Calculated properties

Within PBE, As1 Ba1 Ca2 P1 in P4mm, No. 99 (-1.6% biaxial strain in the (100) plane) is found to have a c lattice constant of 7.114 Å, a ρ_calc of 2.991 g/cm^3, an average nearest-neighbor distance of 2.855 Å, a shortest P nearest-neighbour distance of 2.726 Å, a longest P–neighbour distance in the first coordination sphere of 3.015 Å and an out-of-plane strain ε⊥ for the (100) orientation of 0.936 %.

Al1 Ga2 In1 S6 in R3, No. 146 was studied in LDA, where its lattice parameter along the a axis equals 6.174 Å, its c lattice constant equals 16.65 Å, its ρ_calc equals 4.292 g/cm^3, its average nearest-neighbor distance equals 2.390 Å, its shortest In nearest-neighbour distance equals 2.501 Å and its longest In–neighbour distance in the first coordination sphere equals 2.667 Å.

Within PET-OMat-S (machine-learned potential), Fe1 Ge2 Pt1 in P21, No. 4 is found to have a B0 of 117 GPa.

Within PBEsol, rutile GeO2 in P42/mnm (at 10 GPa) (remark: without LO-TO splitting) is found to have a top zone-centre optical mode of 869 cm-1. Experiment gives GeO2 (rutile, P42/mnm) at ambient pressure a highest zone-centre phonon of 870 cm⁻¹ (single crystal, nonpolarized backscattering Raman).